We ran HSE06 on HfPb2GeO8 (Cmm2) (on the lattice of HfSn2GeO8) and found that its calculated minimum direct band gap is 2.555 eV.
When chalcopyrite MgSiAs<sub>2</sub> ((100) biaxial strain, ε<sub>∥</sub> = +1.6%, ε<sub>⊥</sub> = 0) is calculated with HSE06, the calculated minimum direct band gap is 1.932 eV. In the lab, unstrained MgSiAs2 (I-42d) shows a band gap of 1.83 eV.
We ran CAM-B3LYP on GaYSc<sub>2</sub>N<sub>4</sub> (R3m) and found that its calculated minimum direct band gap is 5.919 eV.
We ran HSE06 on AlIn<sub>2</sub>P<sub>2</sub>As (I-4m2) ((001) in-plane biaxial strain of +0.8%) and found that its calculated minimum direct band gap is 1.706 eV.
We ran PBEsol on Ag2ZnHfTe4 (I-4) and found that its calculated minimum direct band gap is 1.226 eV.
We ran WC on SnCaO<sub>2</sub> (Pmmn) and found that its calculated minimum direct band gap is 0.745 eV.
We ran WC on Al<sub>2</sub>GaInP<sub>4</sub> (Amm2) and found that its calculated minimum direct band gap is 1.297 eV.
When GaZnAgS<sub>3</sub> (Cm) is calculated with optB88-vdW, the calculated minimum direct band gap is 0.678 eV.